Formula, Space group, Case, Functional, Remark, Atomic volume [A^3/atom], observed
tetragonal MgCeSn, I4/mmm, +2% (100) biaxial strain, PET-OMat-S (machine-learned potential), -, 28.5, -
trigonal In3Al2GaSb6, P31m, -, sX-LDA, -, 30.7, -
monoclinic Mg2ZnO3, Cc, -2.4% (001) biaxial strain, PET-OMat-S (machine-learned potential), -, 11.9, -
rhombohedral WNi4, R-3m, -, HISS, doubtful: the cell isn't fully relaxed, 13.0, WNi4 (I4/m): volume = 11.67 Å³/atom (diffraction)
orthorhombic SrSnO3, Imma, -, r2SCAN+D3(BJ)-ATM, -, 13.2, SrSnO3 (Pnma): volume = 13.07 Å³/atom (diffraction)
cubic Rh2CuPb, Fm-3m, -, optB86b-vdW, -, 15.4, -
tetragonal ordered Sc0.5Al0.5N, P4/nmm, -, GGA-PBEsol, -, 9.9, -
Ag2InGaSeTe3, P1, at 4 GPa, r²SCAN, doubtful: this method may have relaxed the cell to another structure than the given one, 28.0, -
rhombohedral AlSnS2, R-3m, -, r²SCAN, -, 21.2, -
tetragonal ordered Hg0.5Zn0.5Se, I-42d, at 4.5 GPa, Stillinger-Weber (force field), -, 23.6, -
trigonal La2AuCuGe2, P3m1, -, AM05, -, 22.2, -
monoclinic ordered BaPtZn0.5Cd0.5, C2/m, -, GGA-PBEsol, -, 26.3, -